DFT results

According to BEEF-vdW, C<sub>12</sub>H<sub>6</sub>Se<sub>6</sub> (#15) (under 4 GPa) has an average volume per atom of 13 A^3/atom. Experimentally, C12H6Se6 (C2/c) at ambient pressure has a volume of 16.01 Å³/atom (295 K, diffraction).
According to rVV10, C2Br3N (P21/c) (at 1.5 GPa) has an average volume per atom of 21 A^3/atom.
At the rMS-RPBEl level, BiSn<sub>3</sub> (#122) shows an average volume per atom of 29 A^3/atom.
At the PBEsol level, MnFe<sub>3</sub>Si<sub>4</sub> (#146) shows an average volume per atom of 11 A^3/atom.